Simulation summary

Al6BeAs4Se4 [F-43m] was studied in r2SCAN+rVV10, where its shear modulus G equals 40 GPa and its modulus of elasticity equals 100 GPa.
Within r2SCAN meta-GGA, ordered Pb13Te0.5Se13.5 [I4/mmm] is found to have a cell volume per atom of 29.5 Å³ per atom.
When Mo3Te4 (R-3) is measured, the volume is 24.94 Å³/atom (293 K, diffraction). Within r2SCAN+rVV10, Chevrel-phase Mo3Te4 is found to have a cell volume per atom of 25.6 Å³ per atom.
Within r2SCAN meta-GGA, the (100) face of kyawthuite (BiSbO4) [C2/c] is found to have an ionization energy of 5.63 eV.
Nb2ZrN4 [P6_3/mmc] was studied in r2SCAN meta-GGA, where its shear modulus G equals 175 GPa and its modulus of elasticity equals 438 GPa.
Within r2SCAN meta-GGA, La2Be2O5 [C2/c] is found to have a cell volume per atom of 11.4 Å³ per atom.
tetragonal BaO2 was studied in an optimally tuned hybrid (PBE-based, with a spin-orbit correction), where its calculated lowest direct band gap minus fundamental band gap from the optimally tuned hybrid equals 0.00 eV.
Within r2SCAN meta-GGA, Mo2W4AcN9 [Amm2] is found to have a compression modulus of 226 GPa.
VCu3Te2S2 [Cmm2] was studied in HSE06 hybrid DFT, where its calculated smallest direct gap equals 1.57 eV and its calculated Eg (with SOC) equals 1.16 eV.
Within r2SCAN meta-GGA, OsCa2O6 [P4_2/mnm] is found to have a cell volume per atom of 13.7 Å³ per atom.
Ca2AlSbO6 [R-3] was studied in HSE06 hybrid DFT, where its calculated smallest direct gap equals 5.23 eV and its calculated Eg (with SOC) equals 5.08 eV.
HfFeLaBaO6 [Pc] was studied in HSE06 hybrid DFT, where its maximum local magnetic moment equals 3.98 μB, its spontaneous magnetization equals 0.00 T and its energy gain of the FM state over the most stable alternative spin configuration equals -167 meV per magnetic atom.